DFT results

PET-OMat-S (machine-learned potential) run on NiSe (P-3m1), neutral Ni vacancy, 36-atom cell, Ni-rich (remark: doubtful: it includes the strain energy of another functional's geometry) finished: energy of formation = 0.96 eV
r2SCAN run on Cu2ZnSiS4 (Pmn21) finished: lattice constant a = 7.312 Å, cell length b = 6.410 Å, unit-cell edge length c = 6.115 Å; vs expt.: a = 7.437, b = 6.4, c = 6.139 Å (296 K, diffraction, on the paper's own axes)
PBEsol run on AlAgZr (P-62m, #189) finished: DOS within ~0.2 eV of EF = 0.418 states/eV per atom, VRH shear modulus G = 56.13 GPa, Young's modulus (Voigt–Reuss–Hill average) = 146.3 GPa, second-order elastic constant C11 = 186.7 GPa, second-order elastic constant C12 = 83.16 GPa, second-order elastic constant C13 = 100.8 GPa
PBEsol run on BaI4 (P-1, #2) finished: volume = 44.9 Å3/atom
PBEsol+SOC run on Ni2Si, slab cut parallel to the (100) plane, slab thickness of about 8 Å finished: DOS within ~0.2 eV of EF = 0.391 states/eV per atom
HSE06 run on PdCoO3 (R-3, #148), neutral O vacancy defect, 40-site supercell finished: DOS within ~0.4 eV of EF = 0.422 states/eV per atom
PBEsol run on ordered RbKZnSi0.5Ge0.5 (Amm2, #38) finished: ΔHf = -0.05 eV/atom
GFN1-xTB (tight binding) run on 1T-TiS2 (P-3m1) (remark: doubtful: it relaxed to a cell whose proportions differ from the given one's by over 8%) finished: volume = 17.3 Å3/atom; vs expt.: volume 19.14 Å³/atom (diffraction)